Calculated properties

a Ni1 Pd1(10-10) slab (No. 166) (3.8 Å film) was studied in CHGNet 0.3.0 (machine-learned potential), where its surface energy per unit area equals 1.44 J m⁻². Within HSE06@PBE, the (010) surface of orthorhombic CaCl2 (Pnnm) (6.5 Å film) is found to have an electron affinity (EA) of 2.07 eV. Sb2 Zn1 (No. 205) was studied in LDA, where its DOS near EF (about ±0.4 eV) equals 0.495 states/eV per atom. Within r2SCAN, a Co1 Ni2 Si6(1 0 0) slab (No. 139) (3.8 Å film) is found to have a DOS near EF (about ±0.2 eV) of 0.453 states/eV per atom. Within PBEsol, a neutral Sb vacancy (next to 4 In and 2 Sb) in InGaSb2 (Cm) (32-atom cell, from the pure elements) is found to have a formation enthalpy of 0.69 eV. In the lab, S1 Se1 W1 (P3m1) shows an optical gap of 1.89 eV (film, 1 layer, 4 K, reflectance contrast and photoluminescence). A neutral Se-on-S antisite in S1 Se1 W1 (No. 164) (24-atom cell) was studied in HSE06, where its theoretical largest spacing between adjacent energy levels near the Fermi level equals 1.288 eV and its theoretical HOMO-LUMO gap equals 1.288 eV. Within PET-OMat-S (machine-learned potential), Hg3ZnCdSeTe4 (Cm) is found to have a bulk modulus B of 36 GPa. Hf6 O16 Sn1 Zr1 (No. 38) was studied in LDA (remark: doubtful: it includes the strain energy of another functional's geometry), where its ΔHf equals -3.67 eV/atom. Al5 As1 P4 (No. 160) was studied in SevenNet-l3i5 (machine-learned potential), where its bulk modulus B equals 83 GPa. A sheet of WMoO4 (Cm) (1 layer) was studied in PBE (remark: doubtful: it includes the strain energy of another functional's geometry), where its ΔHf equals -1.92 eV/atom. S1 Se1 Zn2 (No. 156) was studied in PBE, where its theoretical E_gap equals 1.41 eV. Measurements on LaTaO4 (Cmc21) find a volume of 13.63 Å³/atom (diffraction). Within PBEsol, LaTaO4 (lanthanum tantalate) (No. 13) is found to have a cell volume per atom of 13.6 Å^3/atom.